formula  space group  case  method  remark  result  experiment
TiSnS4  Imma  +0.75% biaxial strain in the (100) plane  PET-OMAD-S (machine-learned potential)  -  atomic volume 21 A^3/atom  -
beta-InSe  P6_3/mmc, No. 194  +1.6% biaxial strain in the (0001) plane  PBE+D3(BJ)  doubtful: the gap is so narrow that the bands may be crossed or inverted  computed bandgap 0.1 eV  InSe (P63/mmc): band gap 1.34 eV (as the energy of the lowest free exciton, at 17 K, by optical absorption, on a single crystal)
monoclinic ordered Si0.5Ge0.5  Cm, No. 8  -  SevenNet-l3i5 (machine-learned potential)  -  formation energy per atom 0.0 eV atom⁻¹  -
tetragonal Y2AuCuSb4 (yttrium gold copper antimonide)  P-4m2, No. 115  +3% biaxial strain in the (001) plane  PBEsol  -  atomic volume 23 A^3/atom  -
rhombohedral TiMoC (titanium molybdenum carbide)  R3m, No. 160  -  LDA  doubtful: it includes the strain energy of another functional's geometry  formation energy per atom -0.4 eV atom⁻¹  -
tetragonal ZrTaPdZn intermetallic  P4mm, No. 99  -  PBE  -  density of states N(E) averaged over approximately E_F ± 0.2 eV 0.978 states/eV per atom; average band velocity magnitude at E_F 3.445 10⁵ m/s  -
orthorhombic PtPdSi2 (platinum palladium silicide)  Pmn2_1, No. 31  -1.5% uniaxial strain along [100]  SCAN  -  computed bandgap 0.0 eV  -
orthorhombic PtSi  -  +1% uniaxial strain along [100]  PBEsol  -  lattice parameter along the a axis 5.641 Å; lattice constant b 3.594 Å; unit-cell edge length c 5.899 Å; D_calc 12.39 g cm⁻³; mean nearest-neighbour (NN) spacing 2.427 Å; minimum first-shell coordination distance d_min of Si 2.427 Å  PtSi (Pnma): a = 5.595, b = 3.603, c = 5.932 Å (diffraction, on the paper's own axes); unstrained PtSi (MnP type, Pnma): density 12.394 g/cm³ (X-ray density)
Sr3HfTi2O9  P4/mmm  +2.4% uniaxial strain along [001]  PBE  -  hole effective mass (harmonic mean over directions) 1.633 m₀  -
hexagonal Mo3ReS8 (molybdenum rhenium sulfide)  P-6m2, No. 187  -  PBE+D3(BJ)  -  magnetization M 0.0 μB/atom  -
rhombohedral ordered ZnS0.8Se0.2  R3m, No. 160  -2.25% uniaxial strain along [11-20]  PET-OMAD-S (machine-learned potential)  -  strain energy per atom 2.889 meV/atom; uniaxial stress (+ tensile, − compressive) -2.085 GPa  -
orthorhombic Pt3NiCu8 intermetallic  Pmmm, No. 47  -  PBEsol  -  longest Cu bond length in the first coordination shell 2.610 Å  -